First-principles data

Ti3Hf2C2N3 (I4/mmm) (+2.4% biaxial strain in the (001) plane) was studied in PBE, where its lattice strain perpendicular to the (001) planes equals -0.921 %.

Within PET-MAD-S 1.6+D3(BJ) (machine-learned potential), Se (P3121) (remark: doubtful: it relaxed to a cell whose proportions differ from the given one's by over 8%) is found to have a GH of 8.03 GPa, an aggregate Young's modulus Y (VRH) of 19.90 GPa, a stiffness matrix element C11 of 14.71 GPa, a stiffness matrix element C12 of 4.55 GPa, a stiffness matrix element C13 of 8.78 GPa and a stiffness matrix element C33 of 68.31 GPa. In experiments on it, the shear modulus is 6.46 GPa (gray), the Young's modulus is 23.4 GPa (hexagonal, isotropic average from single-crystal elastic constants, ultrasonics), the C11 is 18.7 GPa (hexagonal, single crystal, 300 K), the C12 is 6.6 GPa (at room temperature, on a single crystal), the C13 is 20.2 GPa (single crystal) and the C33 is 74.1 GPa.

Within PET-OMat-S (machine-learned potential), Fe2PtNi (P2/m) is found to have a mean atomic volume of 12.7 Å³ per atom.

Within rev-vdW-DF2, WMoS3Se (P3m1) is found to have a cell length a of 3.200 Å, a c-axis lattice parameter of 12.54 Å, a mass density of 6.793 g/cm3 and an average nearest-neighbor distance of 2.435 Å.